DFT results

We ran DFT (PBE) on a Br-on-O substitution in α-quartz GeO₂ (sublattice concentration 1/18) and found that its lattice parameter a is 5.161 angstrom, its c is 5.902 angstrom, its average bond length at the dopant site (2 nearest neighbors) is 2.461 angstrom and its volume change per atom is 9.679 %.
We ran DFT (PBEsol) on tetragonal LiCuO(1 1 0) (space group #139) (12.0 Å thick film) (remark: doubtful: it includes the strain energy of another functional's geometry) and found that its surface energy is 0.42 J m-2.
We ran HSE06@PBE on a freestanding sheet of 3R-WS₂ (number of layers: 3) (remark: doubtful) and found that its valence band maximum below the vacuum level is 5.30 eV. In the lab, WS2 (R3m) shows an ionisation energy of 5.74 eV (film, 1 layer).
We ran DFT (r2SCAN) on an As-on-Ge substitution (site 1 of 3) in triclinic SnSi₅C₃Ge₃ (space group #1) (sublattice concentration 1/6) and found that its density of states within about 0.4 eV of the Fermi energy is 0.131 states/eV per atom.